Calculations on VAu2 [Cmcm] with DFT-PBEsol yield a V spin magnetic moment ms of 1.68 Bohr magnetons. Calculations on calcite-type VBO3 [R-3c] with LAK yield a V spin magnetic moment ms of 1.62 Bohr magnetons. Calculations on tetragonal V5Si3 with r2SCAN0 yield a V spin magnetic moment ms of 0.00 Bohr magnetons. With hybrid DFT (HSE06), we obtain for LaVI5O16 [P21/c] a V spin magnetic moment ms of 0.71 Bohr magnetons. Calculations on VMoO5 [P4/n] (cell and atomic positions from r²SCAN+U+rVV10) with r2SCAN with its own U and V yield a V spin magnetic moment ms of 0.75 Bohr magnetons. Measurements on it find an ordered moment of 0.41 μB (for V, 2 K, neutron powder diffraction). Calculations on NaVSi2O6 [C2/c] with optB88-vdW yield a V spin magnetic moment ms of 1.45 Bohr magnetons. With rev-vdW-DF2, we obtain for lacunar spinel GaV4Se8 [F-43m] a V spin magnetic moment ms of 1.16 Bohr magnetons. Calculations on NaV2O4 [C2/c] with revPBE+D3 yield a V spin magnetic moment ms of 0.98 Bohr magnetons. Calculations on Magnéli phase V5O9 with PBE+U yield a V spin magnetic moment ms of 1.45 Bohr magnetons. With DFT (LDA), we obtain for A15 V3Sn [Pm-3n] a V spin magnetic moment ms of 0.00 Bohr magnetons. Calculations on 1T-VSe2 [P-3m1] with optB88-vdW yield a V spin magnetic moment ms of 0.68 Bohr magnetons. With r2SCAN0, we obtain for CdI2-type VCl2 [P-3m1] a V spin magnetic moment ms of 2.52 Bohr magnetons.